With DFT-r2SCAN, we obtain for Cu3Au-type ScPt3 a K0 of 219 GPa.

Calculations on a (110) slab of Ag2InAlTe4 in I-4, no. 82 with r2SCAN+rVV10 (remark: perhaps lowered by a distortion) yield a surface energy σ of 0.59 J/m².

With r2SCAN+rVV10, we obtain for a (10-11) slab of ScTaN2 in P63/mmc, no. 194 a WF of 3.54 eV.

Calculations on a (001) slab of Sr23CaHf4O32 in Cmmm, no. 65 with DFT-r2SCAN yield a surface energy σ of 0.66 J/m².

With DFT-r2SCAN, we obtain for a (102) slab of chalcopyrite beryllium silicon nitride a surface energy σ of 2.86 J/m².

With r2SCANh, we obtain for Zn8Al15VO32 in R-3m, no. 166 (remark: the magnetic order is undecided) a magnetization M of 0.04 μ_B/atom.

With DFT-r2SCAN, we obtain for the neutral nickel vacancy in L12 CoNi3 a vacancy-induced change in total magnetic moment of -0.56 Bohr magnetons.

Calculations on interstitial zinc in YTa2N4 in Cmcm, no. 63 with DFT-r2SCAN yield a binding energy of a single interstitial Zn atom of -3.18 eV, a single-Zn insertion potential of -1.59 V, a partial atomic volume of a single added Zn atom of 12.7 Å3 and a change in total cell magnetisation on addition of one zinc atom of 0.00 Bohr magnetons.

With r2SCAN+rVV10, we obtain for a (110) slab of TiNbTc2 in Fm-3m, no. 225 a surface energy σ of 3.19 J/m².

Calculations on HfSb2 (hafnium diantimonide) in C2/m, no. 12 with DFT-r2SCAN yield a magnetization M of 0.00 μ_B/atom.

With DFT-r2SCAN, we obtain for Hf3SnO8 in P2, no. 3 a position of the hole polaron level relative to the valence band edge of 1.98 eV, a self-trapping energy EST of a hole of 0.74 eV and an energy level above the VBM of a hole self-trapped on O of 1.98 eV.

With DFT-r2SCAN, we obtain for a (110) slab of Sn3Te in P4/mmm, no. 123 an adsorption energy of the undissociated H2O molecule with the r²SCAN meta-GGA of -0.22 eV.

Calculations on Zr5Pb3As in P63/mcm, no. 193 with DFT-r2SCAN yield an enthalpy of formation of -0.66 eV atom⁻¹.

Calculations on InGaAsP in Pmm2 with r2SCAN+rVV10 yield a rigidity modulus of 39 GPa and an elastic modulus (E) of 100 GPa.

Calculations on the (100) surface of Li2ZnSnO4 in I-4m2 with PET-MAD yield a non-dissociative NH3 adsorption energy for structures optimised and evaluated with a machine-learning interatomic potential of -0.88 eV.

Calculations on In7Ga24VN32 in P-43m, no. 215 with r2SCANh yield a density ρ of 6.35 g/cc and a signed distance to the hull of all other phases (positive above) of 67 meV per atom.

Calculations on BiAl7Te16O44 in P1, no. 1 with r2SCANh yield a theoretical band-gap energy (incl. SOC) of 3.65 eV, a density ρ of 5.22 g/cc and a signed distance to the hull of all other phases (positive above) of 26 meV per atom.

Calculations on SnIr2O6 in C2/m with r2SCAN+rVV10 yield a rigidity modulus of 111 GPa and an elastic modulus (E) of 289 GPa.

With the study of a defect (r2SCAN, along one configuration coordinate), we obtain for a technetium atom occupying a tantalum lattice site in Li2TaNbO6 in R3, no. 146 a defect emission linewidth (FWHM) at room temperature of 0.66 eV and a defect Huang-Rhys factor S of 11.0.

Calculations on MgZnSi2Sb4 in I-4, no. 82 with DFT-r2SCAN yield an enthalpy of formation of -0.06 eV atom⁻¹.

Calculations on a (010) slab of Li2ZnSiO4 (lithium zinc silicate) in Pmn21, no. 31 with DFT-r2SCAN yield a surface energy σ of 0.59 J/m².

With DFT-r2SCAN, we obtain for the (112) surface of Lu5Pd2Bi in I4/mcm a surface energy σ of 1.17 J/m².

With DFT-r2SCAN, we obtain for Zr3TlC in Cmcm, no. 63 a K0 of 130 GPa.

Calculations on a (100) slab of TiMnFe4 in F-43m, no. 216 with DFT-r2SCAN yield a WF of 4.11 eV.

With the study of a defect (r2SCAN, against HSE06's band edges), we obtain for interstitial hydrogen in chalcopyrite-type BeSiP2 a defect formation energy for a midgap Fermi level, minimized over the allowed atomic chemical potentials of 1.87 eV.

Calculations on Sb on Mo's site in ZnMoO4 in P-1 with r2SCAN, against HSE06's band edges yield an acceptor level position above Ev of 1.73 eV and a deepest defect energy level (above the VBM or below the CBM, whichever is closer) of 1.73 eV.

Experiment gives Nb3Te4 (P63/m) a bulk modulus of 70 GPa (synchrotron powder X-ray diffraction in a diamond anvil cell). Calculations on Nb3Te4 in P63/m, no. 176 with r2SCAN+rVV10 yield a K0 of 66 GPa.

With DFT-HSE06, we obtain for CuGa2AsS2 in I-4m2, no. 119 a mean atomic volume of 20.3 Å³/atom.

With DFT-r2SCAN, we obtain for Ba2NF in R-3m, no. 166 a theoretical direct gap Eg^dir of 1.20 eV.

With HSE06, as a correction to r2SCAN+rVV10, we obtain for a (110) slab of zinc-blende GeSi an ionisation potential at the HSE06 level of 5.12 eV and an electron affinity χ calculated with HSE06 of 4.04 eV.

With DFT-r2SCAN, we obtain for a neutral Cu vacancy in famatinite Cu3SbS4 in I-42m a vacancy-induced change in total magnetic moment of 0.00 Bohr magnetons.

With DFT-HSE06, we obtain for Mg2Sn2Sb3P in C2, no. 5 a theoretical direct gap Eg^dir of 1.10 eV and a theoretical band-gap energy (incl. SOC) of 0.97 eV.